Q: What does r2SCAN give for hcp Au (space group P6₃/mmc, #194)?
A: The lattice constant a is 2.899 angstrom, the unit cell dimension c is 4.847 angstrom, the ρ is 18.54 g/cm³, the mean NN distance is 2.899 angstrom and the shortest interatomic distance d_min is 2.899 angstrom.
In the lab, it shows a = 2.9, c = 4.88 Å (diffraction). In the lab, Au (native gold, Fm-3m) shows a density of 19 g/cm³.

Q: What does HSE06 give for the (0001) surface of CaSn2Bi2 (space group R-3m) (8.9 Å film) (remark: doubtful: it includes the strain energy of another functional's geometry)?
A: The surface energy per unit area is 0.23 J m-2.

Task: estimate the HSEsol result for Si substituting for C in ScMnFe2C (space group P4/mmm) (1 in 8).
Answer: N(E) within ~0.4 eV of EF 0.340 states/eV per atom, near-EF spin polarization -16.73 %, net μ_spin per cell 34.01 Bohr magnetons and maximum spin magnetic moment on a single atom 3.202 Bohr magnetons

Task: estimate the r2SCAN result for Ga7Te10 (space group R32).
Answer: lattice constant a 14.59 angstrom and unit cell dimension c 18.03 angstrom
In experiments on it, a = 14.323, c = 17.855 Å (diffraction).

Q: What does PBEsol give for V_Ge[0] (site 1 of 3) in Ge₅Si₂ (space group Imma, #74) (28-atom host supercell, Si-rich regime) (remark: doubtful: a label or description may not fit the structure that was computed)?
A: The ΔEf is 2.23 eV.

Task: estimate the HSE06 result for ordered Mg₀.₅Zn₀.₅S₀.₇₅Te₀.₂₅ (space group Cm, #8).
Answer: ΔHf -1.09 eV per atom

Task: estimate the LDA result for the (111) facet of Pd (8.9 Å thick) (remark: doubtful: it includes the strain energy of another functional's geometry).
Answer: surface energy per unit area 1.90 J m-2
Experiment gives Pd (fcc, Fm-3m) a mean surface energy of 2.1 J/m².

Task: estimate the OFR2 result for Hf₂WSi₂ (space group P4/mbm, #127).
Answer: mean atomic volume 16.3 Å^3/atom

Q: What does r²SCAN+rVV10 give for a sheet of MnAs2F12 (space group P-1) (1 layer)?
A: The computed Eg is 3.34 eV.

Task: estimate the HSE06 result for the (101) facet of Y₅RhPd₄ (space group P4/mmm, #123) (10.1 Å thick).
Answer: N(E) within ~0.2 eV of EF 0.425 states/eV per atom

Task: estimate the HSE06 result for a neutral Sn-on-Si antisite (3-fold site) in GeSi2C2Sn (space group P63mc) (36-atom cell).
Answer: N(E) within ~0.4 eV of EF 0.091 states/eV per atom

Task: estimate the PET-MAD-S 1.6 (machine-learned potential) result for TiNbMo4Ru2 (space group R-3m) (remark: without LO-TO splitting).
Answer: maximum zone-center phonon frequency (no LO-TO splitting) 291 cm^-1

Q: What does HSE06 give for V_S[0] (site 1 of 8) in NbW₂SnS₈ (space group P3m1, #156) (36 atoms/cell)?
A: The N(E) within ~0.4 eV of EF is 0.213 states/eV per atom.

Task: estimate the PBEsol result for the (001) facet of IrSiTe (space group P2₁/c, #14) (11.6 Å thick).
Answer: surface energy per unit area 1.27 J m-2

Q: What does PET-OMat-S (machine-learned potential) give for Ba3Sc2Bi4 (space group C2/m)?
A: The mean atomic volume is 40.3 Å^3/atom.

Q: What does r²SCAN+SOC give for V_Y[0] (14-fold site) in Y₃ZrRh₄ (space group P4/mmm, #123) (supercell size: 32 atoms, reference: pure elements) (remark: doubtful: it includes the strain energy of another functional's geometry)?
A: The ΔEf is 3.17 eV.